Computed values

DFT (PBEsol) predicts that Mn3Ni2Si (space group Fd-3m) (+0.5% (001) biaxial strain) has a DOS near EF (about ±0.4 eV) of 0.748 states/eV per atom, a DOS spin polarization near EF of -23.91 %, a highest spin moment of any atom of 3.237 Bohr magnetons, an energy relative to the unstrained structure of 0.485 meV/atom and a mean biaxial stress (tension positive) of 1.469 GPa.

optB88-vdW predicts that ordered PtS0.2Se1.2Te0.6 (space group P3m1) (-0.5% (0001) biaxial strain) has a DOS near EF (about ±0.4 eV) of 0.345 states/eV per atom.

DFT (PBEsol) gives L12 lanthanum tristannide a DOS near EF (about ±0.4 eV) of 0.550 states/eV per atom.

DFT (PBE) predicts that ordered Hf0.5Zr0.5Ta0.5Nb0.5O4 (space group Cmm2) (remark: doubtful) has a DOS near EF (about ±0.4 eV) of 0.504 states/eV per atom.

r2SCAN meta-GGA predicts that Ta4NbCr3C4 (space group Pm) (applied [001]–[010] shear of +5.4%) has a DOS near EF (about ±0.4 eV) of 0.536 states/eV per atom, an energy relative to the unstrained structure of 18.63 meV/atom and a shearing stress of 8.908 GPa.

r2SCAN meta-GGA gives Ta4WVC6 (space group P3m1) a DOS near EF (about ±0.4 eV) of 0.360 states/eV per atom.

revPBE predicts that FeNiO2 (space group C2/m) (+2% (100) biaxial strain) (remark: doubtful) has a DOS near EF (about ±0.4 eV) of 0.821 states/eV per atom.

rev-vdW-DF2 predicts that W2MoReS8 (space group P-6m2) (under 0.5 GPa pressure) has a DOS near EF (about ±0.4 eV) of 0.298 states/eV per atom.

DFT (PBEsol) gives La3FeAl2O9 (space group P4/mmm) (+2.4% (001) biaxial strain) a DOS near EF (about ±0.4 eV) of 0.217 states/eV per atom, a DOS spin polarization near EF of -67.30 %, an energy relative to the unstrained structure of 14.49 meV/atom and a mean biaxial stress (tension positive) of 8.679 GPa.

DFT (PBE) gives Mo5B2Si T2 phase (under 15 GPa pressure) a DOS near EF (about ±0.4 eV) of 0.572 states/eV per atom.

optB86b-vdW gives CoPt2Ni (space group Cmmm) (+1.5% (100) biaxial strain) (remark: not the ground state) a DOS near EF (about ±0.4 eV) of 1.584 states/eV per atom and a highest spin moment of any atom of 1.813 Bohr magnetons.

DFT (PBEsol) gives K3TaBi2O9 (space group P4/mmm) (on the lattice of K3TaNb2O9) (remark: doubtful) a DOS near EF (about ±0.4 eV) of 0.095 states/eV per atom.

DFT (PBEsol) gives Ta2CrC3 (space group C2/m) (keeping the Ta2WC3 lattice) a DOS near EF (about ±0.4 eV) of 0.377 states/eV per atom, a DOS spin polarization near EF of 8.37 % and a highest spin moment of any atom of 1.817 Bohr magnetons.

WC predicts that Mn5Ge3 (space group P63/mcm) has a DOS near EF (about ±0.4 eV) of 0.646 states/eV per atom, a DOS spin polarization near EF of -21.06 % and a highest spin moment of any atom of 3.102 Bohr magnetons. As measured, Mn5Ge3 (P63/mcm) has an ordered moment of 2.6 μB (hexagonal D8_8 Mn5Si3-type, for Mn, magnetometry).

DFT-LDA predicts that SrCaNi5Zn5 (space group Cmm2) ([100] axis strained by +3%, remaining dimensions unchanged) has a DOS near EF (about ±0.4 eV) of 0.549 states/eV per atom, an energy relative to the unstrained structure of 7.084 meV/atom and a σ (uniaxial, tension positive) of 4.771 GPa.

r2SCAN meta-GGA predicts that pyrite-type osmium diselenide (remark: doubtful) has a DOS near EF (about ±0.4 eV) of 0.065 states/eV per atom.